First-principles data

Cd(IO3)2 (space group Aea2) by r2SCAN+rVV10 -> cell volume per atom 14 Å³/atom; vs experimental value: Cd(IO3)2 (P212121): volume 15.86 Å³/atom (diffraction)
C in Al24Ga24N48 by r2SCAN (Freysoldt) -> depth of the (+/−) level 0.321 eV, U_eff 0.529 eV, optical ionization energy E_opt 1.23 eV
(110)-oriented Ir2AlSi surface (space group Fm-3m) by DFT-r2SCAN -> work function φ 4.8 eV
Tl3SbTeS2 (space group Cm) by HSE06+D3 -> computed smallest direct gap 0.73 eV, density 7.58 g/cm3, decomposition energy (negative if stable) 66 meV atom⁻¹
Si: silicon with 1 B and 1 H added, and 3 Si removed, structure d16d04 by PBEsol -> ΔE vs. initial structure -0.41 eV
ZrIr5Al2 (space group P4/mmm) by DFT-r2SCAN -> heat of formation -0.9 eV atom⁻¹
(001)-oriented BaNi2Ge2 surface (space group I4/mmm), spin-paired calculation by DFT-PBE -> surface energy per unit area 0.7 J m⁻²
NbO(AsO4) (space group C2) by r2SCAN+D4 -> density 4.71 g/cm3, decomposition energy (negative if stable) 12 meV atom⁻¹